DFT results

* Be3Mn4S6Se (space group R3m): DFT-r2SCAN formation energy -1.0 eV per atom
* MgSSeZn (space group P2/m): SOGGA11 formation energy -0.9 eV per atom
* CoFe4Pt3 (space group C2/m): DFT-PBEsol formation energy -0.1 eV per atom
* AlFe4U (space group F-43m): rVV10 (remark: doubtful) formation energy -0.1 eV per atom
* Al7Cu2Pt5 (space group Cmmm): AM05 (remark: doubtful: it includes the strain energy of another functional's geometry) formation energy -0.8 eV per atom
* In3S6Sc (space group R-3): DFT (LDA) (remark: doubtful: it includes the strain energy of another functional's geometry) formation energy -1.0 eV per atom
* CrPt6Tl (space group P4/mmm): DFT-PBEsol formation energy -0.1 eV per atom
* MgRhSi2 (space group P2_1/m): r²SCAN-L (remark: doubtful: it includes the strain energy of another functional's geometry) formation energy -0.4 eV per atom
* BGa4NP4 (space group R3m): DFT-r2SCAN formation energy -0.3 eV per atom
* Pd5Sn (space group Pmmn): DFT-r2SCAN formation energy -0.4 eV per atom
* AuPdSn6 (space group R-3): AM05 (remark: doubtful: it includes the strain energy of another functional's geometry) formation energy -0.1 eV per atom
* TaS2 (space group P21/c): DFT-PBEsol formation energy -1.0 eV per atom [expt.: TaS2 (P63/mmc): formation enthalpy -354 kJ/mol (powder, Kubaschewski's thermochemical tables)]